Calculated properties

## ordered Sc0.25Al0.75N (space group Amm2), under 5 GPa pressure
HSE06 hybrid DFT results
calculated smallest direct gap: 4.433 eV

## ordered Si0.5Sn0.5 (space group I212121)
GW (G0W0 from PBE) results
calculated smallest direct gap: 0.645 eV

## Mg2Cd3S3Te2 (space group R3m)
revM06 results
calculated smallest direct gap: 2.364 eV

## Sc4Ga3N7 (space group Immm), lattice parameters set to Sc4In3N7 values
HSE06 hybrid DFT results
calculated smallest direct gap: 2.284 eV

## cubic BaF2 (space group Fm-3m), +0.8% biaxial strain in the (110) plane
r2SCAN meta-GGA results
calculated smallest direct gap: 7.468 eV
observed: unstrained BaF2 (Fm-3m): smallest direct gap 11.0 eV (far-UV reflectance)

## Be2SbN3 (space group Cmc21), on the lattice of Be2PN3
DFT-LDA results
calculated smallest direct gap: 2.503 eV

## LiNbO2 (space group P63/mmc), -1% axial strain in the [11-20] direction
r2SCANh results
calculated smallest direct gap: 2.318 eV

## CdBiSbTe (space group R3m)
GGA-PBEsol results
calculated smallest direct gap: 0.556 eV

## ordered MgSe0.5Te0.5 (space group P3m1), (0001) biaxial strain, ε = -1.5%
HSE06 hybrid DFT results
calculated smallest direct gap: 2.575 eV

## Rb3AuC4N4 (space group R3c), on the lattice of K3AuC4N4
HSE06 hybrid DFT results
calculated smallest direct gap: 5.680 eV

## Ga2Al2N3P (space group Cmm2)
HSE06 hybrid DFT results
calculated smallest direct gap: 0.927 eV

## Sc2GaAlN4 (space group P4/mmm), (001) biaxial strain, ε = +1.2%
LAK results
calculated smallest direct gap: 1.531 eV

## ordered AlP0.6Sb0.4 (space group R3m)
evGW@r2SCAN results
calculated smallest direct gap: 1.490 eV

## CsGaSe2 (space group C2/c), under 2 GPa pressure
HSE06 hybrid DFT results
calculated smallest direct gap: 3.766 eV

## Pb3Sn2SeTe4 (space group I4mm), -1.2% axial strain in the [100] direction
HSE06 hybrid DFT results
calculated smallest direct gap: 0.531 eV
energy relative to the unstrained cell: 0.789 meV/atom
uniaxial stress, positive in tension: -0.647 GPa

## Al5BN6 (space group P31m)
DD-RSH-CAM results
calculated smallest direct gap: 6.735 eV

## CaLaAgSe3 (space group P21/m), on the lattice of CaLaAgTe3
HSE06 hybrid DFT results
calculated smallest direct gap: 2.234 eV

## GaAl3BAs5 (space group R3m), -2.25% equibiaxial strain in (0001), other strain components zero
HSE06 hybrid DFT results
calculated smallest direct gap: 1.054 eV
energy relative to the unstrained cell: 13.58 meV/atom
mean in-plane stress, positive in tension: -4.800 GPa

## ZnAl2O4 spinel (space group Fd-3m)
DD-PBE0 results
calculated smallest direct gap: 7.365 eV

## CsKAs2O4 (space group C2), lattice parameters set to CsKSb2O4 values
r2SCANh results
calculated smallest direct gap: 3.575 eV

## fergusonite LaNbO4 (space group C2/c), (001) biaxial strain, ε = -1.2%
DD-PBE0 results
calculated smallest direct gap: 5.902 eV
observed: LaNbO4 (C2/c): optical gap 4.35 eV (from a fit that allows for excitons, at an unstated temperature, by diffuse reflectance, on a powder)

## Zn4InGaO7 (space group P63/mmc), (11-20) biaxial strain, ε = -3.6%
PBE0 results
calculated smallest direct gap: 3.532 eV

## Cs2SrCaI6 (space group Fm-3m)
vdW-DF2 results
calculated smallest direct gap: 3.452 eV

## YbMn2Sb2 (space group P-3m1)
HSE06 hybrid DFT results
remark: doubtful
calculated smallest direct gap: 1.812 eV

## Zn2Cd2Se3Te (space group Pm)
GGA-PBEsol results
remark: doubtful: the gap is so narrow that the bands may be crossed or inverted
calculated smallest direct gap: 0.131 eV

## In2BiSbS6 (space group Pmn21)
B3LYP results
calculated smallest direct gap: 2.596 eV

## B3N2P (space group C222), under 1.5 GPa pressure
LC-ωPBE results
calculated smallest direct gap: 7.498 eV

## Li3N (space group Pm-3m)
DFT-LDA results
calculated smallest direct gap: 1.823 eV

## Cs2Mg2SnTe4 (space group C2/m)
DD-RSH-CAM results
calculated smallest direct gap: 2.362 eV

## AlTe (space group R-3m), +1.5% equibiaxial strain in (0001), other strain components zero
r2SCANh results
calculated smallest direct gap: 2.125 eV

## Sc5Al2N7 (space group R-3m), (0001) biaxial strain, ε = +1%
HSE06 hybrid DFT results
calculated smallest direct gap: 2.526 eV

## ordered ZnSe0.125Te0.875 (space group P3m1)
r2SCAN0 results
calculated smallest direct gap: 2.582 eV